Relaxed structures from a DFT study of Pt on Si's site in Si (Fd-3m)

They can include metastable forms and reference structures, such as a clean host or a free molecule. Learned potentials proposed many of the starting structures, and made any amorphous part.

A periodic cell (PtSi53, charge -2), relaxed in HSE06:
54
Lattice="8.1665 -8.1665 0 8.1665 0 8.1665 0 -8.1665 8.1665" pbc="T T T"
Si 4.77 -3.396 2.006
Si 7.648 -6.291 2.094
Si 1.9 -0.493 2.096
Si 8.863 -10.164 3.422
Si 6.152 -7.477 3.429
Si 3.418 -4.745 3.408
Si 7.482 -8.851 4.802
Si 4.78 -6.117 4.754
Si 10.235 -6.099 4.808
Si 2.046 -3.385 4.754
Si 7.495 -3.407 4.751
Si 4.761 -0.675 4.75
Si 8.912 -12.931 6.122
Si 11.588 -10.214 6.137
Si 3.411 -7.426 6.115
Si 6.119 -4.744 6.136
Si 6.125 -10.213 6.176
Si 8.856 -7.476 6.155
Si 7.517 -11.599 7.489
Si 4.743 -8.816 7.486
Si 10.225 -8.848 7.5
Si 2.076 -6.111 7.495
Si 7.487 -6.104 7.5
Si 12.969 -6.136 7.486
Si 4.771 -3.396 7.52
Si 10.195 -3.353 7.49
Si 7.462 -0.679 7.49
Pt 8.854 -15.647 8.725
Si 11.575 -12.932 8.814
Si 14.302 -10.189 8.812
Si 6.223 -13.018 8.876
Si 8.859 -10.218 8.865
Si 3.323 -10.103 8.877
Si 6.121 -7.474 8.865
Si 11.593 -7.482 8.865
Si 8.85 -4.733 8.867
Si 10.226 -11.593 10.213
Si 7.493 -8.842 10.211
Si 12.965 -8.848 10.216
Si 4.752 -6.104 10.216
Si 10.218 -6.112 10.21
Si 7.488 -3.354 10.213
Si 11.561 -15.638 11.598
Si 8.855 -12.955 11.59
Si 14.31 -12.919 11.578
Si 6.122 -10.213 11.571
Si 11.571 -10.198 11.578
Si 8.855 -7.477 11.583
Si 12.941 -11.558 12.942
Si 10.214 -8.837 12.951
Si 7.497 -6.117 12.951
Si 14.293 -15.694 14.276
Si 11.59 -12.902 14.345
Si 8.798 -10.195 14.284

A periodic cell (PtSi53), relaxed in HSE06:
54
Lattice="8.1665 -8.1665 0 8.1665 0 8.1665 0 -8.1665 8.1665" pbc="T T T"
Si 4.763 -3.403 2.037
Si 7.538 -6.181 2.089
Si 1.993 -0.621 2.09
Si 8.83 -10.206 3.415
Si 6.122 -7.503 3.417
Si 3.4 -4.766 3.399
Si 7.481 -8.851 4.781
Si 4.762 -6.117 4.759
Si 10.218 -6.116 4.783
Si 2.049 -3.404 4.76
Si 7.477 -3.401 4.758
Si 4.765 -0.69 4.758
Si 8.848 -12.935 6.115
Si 6.118 -10.216 6.136
Si 11.572 -10.212 6.129
Si 3.402 -7.484 6.113
Si 8.848 -7.484 6.133
Si 6.12 -4.761 6.129
Si 7.498 -11.572 7.478
Si 4.763 -8.834 7.477
Si 10.211 -8.848 7.482
Si 2.058 -6.116 7.477
Si 7.485 -6.121 7.482
Si 12.933 -6.134 7.477
Si 4.763 -3.403 7.486
Si 10.199 -3.397 7.479
Si 7.464 -0.692 7.47
Pt 8.844 -15.656 8.804
Si 6.163 -12.968 8.829
Si 11.57 -12.932 8.828
Si 3.366 -10.167 8.83
Si 8.852 -10.211 8.849
Si 14.289 -10.207 8.827
Si 6.123 -7.481 8.849
Si 11.573 -7.489 8.849
Si 8.843 -4.758 8.849
Si 10.217 -11.576 10.194
Si 12.94 -8.85 10.196
Si 7.488 -8.846 10.197
Si 4.76 -6.116 10.195
Si 10.208 -6.123 10.195
Si 7.482 -3.389 10.194
Si 11.575 -15.629 11.584
Si 8.87 -12.929 11.581
Si 14.292 -12.924 11.561
Si 6.127 -10.207 11.563
Si 11.573 -10.209 11.561
Si 8.848 -7.485 11.562
Si 12.933 -11.567 12.921
Si 10.211 -8.845 12.915
Si 7.487 -6.123 12.915
Si 14.29 -15.65 14.275
Si 11.58 -12.918 14.304
Si 8.85 -10.205 14.278

A periodic cell (PtSi53, charge +2), relaxed in DD-RSH-CAM:
54
Lattice="8.1665 -8.1665 0 8.1665 0 8.1665 0 -8.1665 8.1665" pbc="T T T"
Si 7.442 -6.066 2.088
Si 4.771 -3.395 2.096
Si 2.104 -0.719 2.088
Si 8.815 -10.217 3.424
Si 6.111 -7.513 3.424
Si 3.395 -4.771 3.416
Si 7.5 -8.829 4.781
Si 4.758 -6.097 4.791
Si 10.213 -6.123 4.782
Si 2.073 -3.404 4.789
Si 7.467 -3.386 4.788
Si 4.784 -0.696 4.789
Si 8.804 -12.932 6.138
Si 6.134 -10.201 6.117
Si 3.402 -7.528 6.14
Si 8.856 -7.476 6.141
Si 11.573 -10.195 6.15
Si 6.133 -4.762 6.151
Si 7.498 -11.532 7.488
Si 4.804 -8.836 7.487
Si 10.212 -8.834 7.492
Si 2.044 -6.124 7.494
Si 7.499 -6.118 7.492
Si 12.908 -6.116 7.488
Si 4.772 -3.394 7.485
Si 10.215 -3.422 7.489
Si 7.494 -0.669 7.485
Si 6.113 -12.901 8.799
Si 3.433 -10.218 8.799
Pt 8.851 -15.649 8.921
Si 11.575 -12.929 8.864
Si 8.859 -10.192 8.857
Si 14.3 -10.195 8.866
Si 6.145 -7.476 8.857
Si 11.566 -7.478 8.857
Si 8.852 -4.762 8.857
Si 10.223 -11.549 10.197
Si 7.502 -8.834 10.206
Si 12.925 -8.837 10.2
Si 4.789 -6.112 10.199
Si 10.211 -6.119 10.207
Si 7.493 -3.402 10.198
Si 11.602 -15.602 11.589
Si 8.9 -12.901 11.588
Si 14.293 -12.909 11.57
Si 6.149 -10.184 11.579
Si 11.587 -10.208 11.57
Si 8.856 -7.477 11.568
Si 12.94 -11.559 12.929
Si 10.221 -8.838 12.905
Si 7.494 -6.113 12.904
Si 14.305 -15.589 14.3
Si 11.579 -12.918 14.284
Si 8.91 -10.193 14.299

A periodic cell (PtSi53, charge +1, net moment 1 μB), relaxed in DD-RSH-CAM:
54
Lattice="8.1665 -8.1665 0 8.1665 0 8.1665 0 -8.1665 8.1665" pbc="T T T"
Si 7.476 -6.138 2.022
Si 2.034 -0.682 2.021
Si 4.765 -3.401 2.06
Si 8.822 -10.211 3.386
Si 6.115 -7.508 3.388
Si 3.395 -4.771 3.4
Si 7.489 -8.842 4.752
Si 4.767 -6.112 4.756
Si 10.205 -6.13 4.753
Si 2.056 -3.399 4.758
Si 7.472 -3.402 4.762
Si 4.764 -0.692 4.76
Si 8.846 -12.931 6.139
Si 6.132 -10.206 6.111
Si 11.565 -10.202 6.127
Si 3.409 -7.484 6.138
Si 8.846 -7.486 6.117
Si 6.128 -4.769 6.128
Si 7.5 -11.547 7.473
Si 4.791 -8.835 7.47
Si 10.203 -8.842 7.475
Si 2.115 -6.061 7.526
Si 7.492 -6.128 7.475
Si 12.902 -6.132 7.473
Si 4.765 -3.401 7.463
Si 10.2 -3.425 7.475
Si 7.422 -0.735 7.556
Pt 8.853 -15.644 8.78
Si 6.12 -12.926 8.787
Si 3.409 -10.21 8.786
Si 6.139 -7.483 8.849
Si 11.555 -7.488 8.849
Si 11.614 -12.891 8.865
Si 8.85 -10.196 8.851
Si 14.246 -10.249 8.873
Si 8.844 -4.775 8.85
Si 10.219 -11.549 10.196
Si 12.904 -8.854 10.203
Si 7.496 -8.837 10.207
Si 4.79 -6.115 10.199
Si 10.2 -6.132 10.207
Si 7.478 -3.423 10.2
Si 11.573 -15.626 11.547
Si 8.875 -12.932 11.546
Si 14.297 -12.933 11.591
Si 6.135 -10.198 11.566
Si 11.562 -10.206 11.591
Si 8.848 -7.486 11.585
Si 12.931 -11.568 12.93
Si 10.208 -8.835 12.944
Si 7.495 -6.129 12.944
Si 14.294 -15.642 14.311
Si 11.563 -12.933 14.275
Si 8.86 -10.198 14.313

A periodic cell (PtSi53, charge -1, net moment 1 μB), relaxed in DD-RSH-CAM with forces of up to 0.16 eV/Å left:
54
Lattice="8.1665 -8.1665 0 8.1665 0 8.1665 0 -8.1665 8.1665" pbc="T T T"
Si 7.587 -6.252 1.994
Si 4.761 -3.398 2.012
Si 1.92 -0.557 1.995
Si 8.849 -10.172 3.373
Si 6.144 -7.478 3.378
Si 3.405 -4.751 3.397
Si 4.775 -6.12 4.737
Si 2.035 -3.384 4.738
Si 7.485 -3.406 4.742
Si 4.75 -0.675 4.74
Si 7.477 -8.847 4.755
Si 10.211 -6.114 4.759
Si 8.903 -12.921 6.138
Si 6.125 -10.203 6.136
Si 11.568 -10.206 6.115
Si 8.843 -7.482 6.119
Si 3.41 -7.422 6.134
Si 6.119 -4.757 6.115
Si 7.506 -11.57 7.476
Si 4.759 -8.82 7.473
Si 10.206 -8.844 7.478
Si 7.482 -6.117 7.478
Si 12.929 -6.141 7.476
Si 2.132 -6.042 7.543
Si 4.762 -3.397 7.473
Si 10.184 -3.391 7.479
Si 7.407 -0.734 7.577
Pt 8.858 -15.632 8.645
Si 6.172 -12.978 8.826
Si 3.351 -10.149 8.826
Si 11.619 -12.876 8.854
Si 8.851 -10.204 8.858
Si 14.239 -10.25 8.855
Si 6.124 -7.474 8.857
Si 11.564 -7.489 8.858
Si 8.836 -4.758 8.859
Si 10.216 -11.565 10.216
Si 12.922 -8.855 10.218
Si 7.491 -8.836 10.213
Si 4.766 -6.108 10.216
Si 10.2 -6.124 10.214
Si 7.471 -3.397 10.218
Si 11.539 -15.649 11.543
Si 8.84 -12.961 11.539
Si 14.305 -12.942 11.603
Si 6.116 -10.209 11.56
Si 11.547 -10.19 11.603
Si 8.845 -7.48 11.599
Si 12.927 -11.565 12.937
Si 10.198 -8.827 12.983
Si 7.497 -6.129 12.983
Si 14.286 -15.698 14.306
Si 11.564 -12.924 14.305
Si 8.793 -10.197 14.312

A periodic cell (PtSi53, charge -2), relaxed in DD-RSH-CAM with forces of up to 0.23 eV/Å left:
54
Lattice="8.1665 -8.1665 0 8.1665 0 8.1665 0 -8.1665 8.1665" pbc="T T T"
Si 4.77 -3.395 2.001
Si 7.646 -6.292 2.087
Si 1.901 -0.487 2.092
Si 8.869 -10.158 3.418
Si 6.155 -7.473 3.427
Si 3.42 -4.744 3.406
Si 7.484 -8.849 4.799
Si 4.775 -6.116 4.754
Si 10.236 -6.095 4.807
Si 2.046 -3.389 4.752
Si 7.492 -3.403 4.75
Si 4.767 -0.68 4.752
Si 8.913 -12.932 6.123
Si 11.588 -10.217 6.135
Si 3.41 -7.426 6.117
Si 6.117 -4.743 6.135
Si 6.125 -10.213 6.172
Si 8.858 -7.474 6.152
Si 7.517 -11.598 7.49
Si 4.745 -8.817 7.488
Si 10.226 -8.849 7.497
Si 2.073 -6.114 7.5
Si 7.487 -6.102 7.498
Si 12.971 -6.138 7.489
Si 4.769 -3.397 7.523
Si 10.195 -3.351 7.493
Si 7.462 -0.681 7.501
Pt 8.853 -15.65 8.714
Si 11.572 -12.935 8.814
Si 14.3 -10.191 8.815
Si 6.223 -13.017 8.879
Si 8.864 -10.22 8.867
Si 3.322 -10.1 8.881
Si 6.12 -7.469 8.867
Si 11.59 -7.483 8.867
Si 8.85 -4.734 8.868
Si 10.224 -11.6 10.217
Si 7.494 -8.842 10.209
Si 12.968 -8.846 10.218
Si 4.746 -6.105 10.22
Si 10.217 -6.112 10.213
Si 7.492 -3.35 10.216
Si 11.56 -15.641 11.601
Si 8.849 -12.96 11.588
Si 14.313 -12.921 11.574
Si 6.123 -10.213 11.567
Si 11.568 -10.196 11.574
Si 8.854 -7.479 11.584
Si 12.941 -11.558 12.936
Si 10.214 -8.839 12.954
Si 7.496 -6.117 12.953
Si 14.297 -15.698 14.278
Si 11.593 -12.9 14.345
Si 8.796 -10.194 14.285

A periodic cell (PtSi53, net moment 2 μB), relaxed in DD-RSH-CAM:
54
Lattice="8.1665 -8.1665 0 8.1665 0 8.1665 0 -8.1665 8.1665" pbc="T T T"
Si 4.763 -3.403 2.038
Si 7.538 -6.18 2.086
Si 1.993 -0.621 2.088
Si 8.831 -10.206 3.414
Si 6.123 -7.502 3.416
Si 3.4 -4.766 3.4
Si 7.481 -8.851 4.78
Si 4.762 -6.118 4.76
Si 10.218 -6.116 4.783
Si 2.049 -3.405 4.76
Si 7.477 -3.401 4.759
Si 4.765 -0.689 4.758
Si 8.849 -12.937 6.117
Si 6.118 -10.216 6.136
Si 11.573 -10.213 6.13
Si 3.4 -7.482 6.115
Si 8.848 -7.484 6.133
Si 6.12 -4.761 6.13
Si 7.498 -11.572 7.477
Si 4.763 -8.834 7.476
Si 10.211 -8.848 7.482
Si 2.053 -6.121 7.481
Si 7.485 -6.121 7.482
Si 12.934 -6.134 7.476
Si 4.763 -3.403 7.489
Si 10.198 -3.396 7.478
Si 7.469 -0.688 7.474
Pt 8.844 -15.656 8.809
Si 6.163 -12.968 8.829
Si 11.567 -12.934 8.825
Si 3.367 -10.167 8.829
Si 8.852 -10.211 8.849
Si 14.292 -10.204 8.825
Si 6.123 -7.481 8.849
Si 11.573 -7.489 8.849
Si 8.843 -4.758 8.85
Si 10.218 -11.577 10.193
Si 12.941 -8.85 10.195
Si 7.489 -8.845 10.196
Si 4.759 -6.116 10.194
Si 10.208 -6.124 10.195
Si 7.482 -3.388 10.194
Si 11.575 -15.63 11.582
Si 8.87 -12.93 11.579
Si 14.293 -12.925 11.56
Si 6.127 -10.206 11.563
Si 11.573 -10.208 11.56
Si 8.848 -7.485 11.563
Si 12.933 -11.567 12.92
Si 10.211 -8.845 12.915
Si 7.487 -6.122 12.915
Si 14.292 -15.651 14.276
Si 11.58 -12.918 14.304
Si 8.848 -10.203 14.279

A periodic cell (PtSi53), relaxed in DD-RSH-CAM with forces of up to 0.16 eV/Å left:
54
Lattice="8.1665 -8.1665 0 8.1665 0 8.1665 0 -8.1665 8.1665" pbc="T T T"
Si 7.524 -6.212 1.95
Si 1.968 -0.627 1.947
Si 4.766 -3.4 2.038
Si 8.837 -10.186 3.352
Si 6.136 -7.497 3.357
Si 3.404 -4.761 3.399
Si 7.484 -8.847 4.735
Si 4.785 -6.124 4.733
Si 10.206 -6.128 4.736
Si 2.04 -3.385 4.737
Si 4.752 -0.679 4.746
Si 7.488 -3.409 4.751
Si 6.134 -10.204 6.118
Si 11.559 -10.2 6.113
Si 8.845 -7.488 6.107
Si 6.133 -4.773 6.114
Si 8.906 -12.929 6.162
Si 3.417 -7.426 6.154
Si 4.764 -3.402 7.442
Si 7.509 -11.559 7.468
Si 4.781 -8.825 7.464
Si 10.202 -8.842 7.475
Si 7.493 -6.129 7.475
Si 12.909 -6.137 7.471
Si 10.194 -3.418 7.473
Si 2.175 -6.015 7.587
Si 7.378 -0.767 7.658
Pt 8.864 -15.631 8.654
Si 6.137 -12.944 8.791
Si 3.393 -10.192 8.79
Si 11.655 -12.847 8.875
Si 14.2 -10.296 8.883
Si 8.85 -10.2 8.855
Si 6.137 -7.484 8.854
Si 11.556 -7.489 8.856
Si 8.843 -4.772 8.856
Si 10.223 -11.547 10.209
Si 12.896 -8.866 10.215
Si 7.496 -8.839 10.216
Si 4.792 -6.109 10.209
Si 10.2 -6.13 10.217
Si 7.468 -3.43 10.215
Si 11.547 -15.642 11.515
Si 8.856 -12.961 11.513
Si 14.312 -12.956 11.624
Si 6.126 -10.207 11.568
Si 11.54 -10.192 11.624
Si 8.848 -7.485 11.605
Si 12.93 -11.57 12.935
Si 10.196 -8.819 12.998
Si 7.511 -6.14 12.998
Si 14.298 -15.687 14.344
Si 11.558 -12.938 14.279
Si 8.814 -10.187 14.351

A periodic cell (PtSi53, charge +1, atomic moments summing to 0.5 μB), relaxed in r2SCAN:
54
Lattice="8.1665 -8.1665 0 8.1665 0 8.1665 0 -8.1665 8.1665" pbc="T T T"
Si 7.475 -6.137 2.029
Si 2.039 -0.685 2.028
Si 4.764 -3.404 2.072
Si 8.824 -10.207 3.39
Si 6.123 -7.509 3.392
Si 3.395 -4.773 3.411
Si 7.487 -8.847 4.763
Si 4.768 -6.121 4.763
Si 10.208 -6.129 4.765
Si 2.049 -3.401 4.766
Si 7.477 -3.405 4.768
Si 4.762 -0.691 4.767
Si 8.848 -12.934 6.148
Si 6.128 -10.21 6.12
Si 11.566 -10.208 6.132
Si 3.407 -7.484 6.146
Si 8.847 -7.488 6.122
Si 6.127 -4.77 6.131
Si 7.499 -11.552 7.481
Si 4.787 -8.837 7.479
Si 10.204 -8.846 7.482
Si 2.101 -6.078 7.538
Si 7.492 -6.129 7.482
Si 12.907 -6.134 7.482
Si 4.766 -3.402 7.48
Si 10.202 -3.426 7.482
Si 7.433 -0.725 7.558
Pt 8.85 -15.648 8.795
Si 6.118 -12.925 8.798
Si 3.411 -10.214 8.797
Si 11.603 -12.902 8.863
Si 8.85 -10.2 8.853
Si 14.258 -10.241 8.87
Si 6.138 -7.485 8.853
Si 11.556 -7.49 8.854
Si 8.844 -4.774 8.854
Si 10.216 -11.555 10.203
Si 12.91 -8.854 10.209
Si 7.494 -8.843 10.212
Si 4.785 -6.119 10.204
Si 10.202 -6.13 10.212
Si 7.479 -3.421 10.208
Si 11.568 -15.629 11.553
Si 8.874 -12.939 11.552
Si 14.301 -12.941 11.595
Si 6.134 -10.201 11.575
Si 11.559 -10.203 11.594
Si 8.848 -7.487 11.582
Si 12.932 -11.57 12.931
Si 10.201 -8.833 12.953
Si 7.5 -6.136 12.954
Si 14.294 -15.645 14.316
Si 11.569 -12.933 14.284
Si 8.858 -10.202 14.32
